Calculated properties

formula	symmetry	case	method	remark	net magnetization [μB/atom]	lab value
MoMnFeAl	F-43m	(110) surface plane, 4.1 Å slab	PBEsol+SOC	-	0.79	-
Fe3Ga2Ge4	Cmcm	-	PBEsol	-	0.03	-
Ba2UCuO6	I4/m	(100) surface plane, 8.5 Å slab	HSE06	-	0.07	-
Fe4Pd4Ni	I4/mmm	(001) surface, 7.2 Å film	SOGGA	-	1.58	-
Fe7Ir	I4/mmm	(100) surface plane, 4.0 Å slab	PBEsol+SOC	-	2.51	-
VGaO3	P63/mmc	(10-10) surface, 8.2 Å film	r²SCAN	-	0.40	-
VCoPtPd	I-4m2	(100) surface plane, 3.7 Å slab	r²SCAN	doubtful	0.07	-
TaCo2Al	Fm-3m	-	r²SCAN	-	0.50	saturation moment per atom 0.375 μB
MoVSe2Te2	Pm	2D sheet, 1 layer thick	r²SCAN	-	0.16	-
Rb2MnI6	Fm-3m	(111) surface, 6.4 Å film	HSE06	-	0.33	-
ZrCo4P2	P42/mnm	(001) surface, 8.7 Å film	r²SCAN	-	0.77	-
Ni3Fe	P4/mmm	-	PBEsol	-	1.11	Ni3Fe (Cu3Au type, Pm-3m): saturation moment per atom 1.2 μB (0 K, ordered state)